Ni5SiP (P4/mmm) by PBEsol => electronic density of states near the Fermi level (within about 0.2 eV) 0.575 states/eV per atom, polycrystalline shear modulus in the Voigt-Reuss-Hill approximation 88.52 GPa, VRH-averaged elastic modulus E 235.1 GPa, elastic stiffness constant C11 335.2 GPa, elastic stiffness constant C12 157.3 GPa, elastic stiffness constant C13 187.2 GPa
AuLiCuPSe4 (I-4) by PBEsol+D4 => mh* (harmonic average over directions) 0.236 m0, Γ-point frequency of the computational cell's topmost phonon branch 400.5 cm⁻¹
In3Ga2AlP6 (P-4m2) by GFN1-xTB (tight binding) (remark: without LO-TO splitting) => maximum zone-center phonon frequency (no LO-TO splitting) 385 cm⁻¹
8H-SiC (P63mc), at 2 GPa by r²SCAN+D4 => lowest optical phonon frequency at Γ (imaginary shown as negative) 115.2 cm⁻¹, average ε∞ 6.555, static refractive index n(0) averaged over directions 2.560, signed birefringence (nε − nω) 0.031; vs experimental value: SiC (8-layer polytype, P63mc): size of the birefringence = 0.0377 (doped, at 584 nm, interference fringes in a prism); SiC (phase not stated) at ambient pressure: electronic permittivity = 6.7 (approximate); SiC (wurtzite, P63mc) at ambient pressure: refractive index = 2.648 (at 589.5 nm)
magnesium pyrovanadate (Mg2V2O7) (C2/m), ε_biax = -0.5% in the (100) plane by PET-MAD-S 1.6 (machine-learned potential) => volume 12.1 A^3/atom; vs experimental value: unstrained Mg2V2O7 (P-1): volume = 12.13 Å³/atom (diffraction)
CsK2Cu3As2 (R-3m) by PET-OMat-S (machine-learned potential) => volume 26.7 A^3/atom
Al2B3N5 (I-4m2) by HSE06 => a 2.733 Å, unit-cell parameter c 20.05 Å, ρ_calc 3.470 g/cc, mean nearest-neighbour (NN) spacing 1.677 Å, minimum distance from Al to its nearest neighbors 1.815 Å, maximum first-shell bond length around aluminum 1.825 Å
BaNi2Sn2O7 (I4/mmm) by SevenNet-0 (machine-learned potential) (remark: not the ground state) => lowest optical phonon frequency at Γ (imaginary shown as negative) 87.28 cm⁻¹
Rb2K2AuICl2 (P2/m) by r²SCAN => ρ_calc 3.448 g/cc, mean nearest-neighbour (NN) spacing 3.305 Å, a 8.217 Å, lattice parameter b 4.776 Å, unit-cell parameter c 8.334 Å, β (conventional cell) 108.5 deg
NbTi2C2 (R-3m) by r²SCAN => ΔEf -0.83 eV atom⁻¹
MoV2S6 (R-3), +2.4% uniaxial strain along [11-20] by rVV10 => electronic density of states near the Fermi level (within about 0.2 eV) 0.690 states/eV per atom, elastic strain energy 4.618 meV per atom, uniaxial normal stress (compression negative) 3.303 GPa
Sb3As (R-3m) by optB88-vdW => volume 31.9 A^3/atom
CaAg2GeSi (I4mm) by HSE06 => computed bandgap energy 0.00 eV
cubic Laves phase TaCr2, ε_biax = +2.25% in the (111) plane by PET-OMat-S (machine-learned potential) (remark: without LO-TO splitting) => maximum zone-center phonon frequency (no LO-TO splitting) 386 cm⁻¹
Ti3Mg2 (R-3m), -2.4% (0001) biaxial strain, out-of-plane dimension fixed by PBEsol (remark: without LO-TO splitting) => maximum zone-center phonon frequency (no LO-TO splitting) 325 cm⁻¹
CdMg2ZnSeTe3 (Amm2) by HSE06 => computed direct band gap 1.569 eV, mh* (harmonic average over directions) 0.361 m0, polycrystalline shear modulus in the Voigt-Reuss-Hill approximation 16.23 GPa, VRH-averaged elastic modulus E 43.04 GPa, isotropic Poisson ratio (VRH) 0.326, isotropic aggregate VP 3.700 km s⁻¹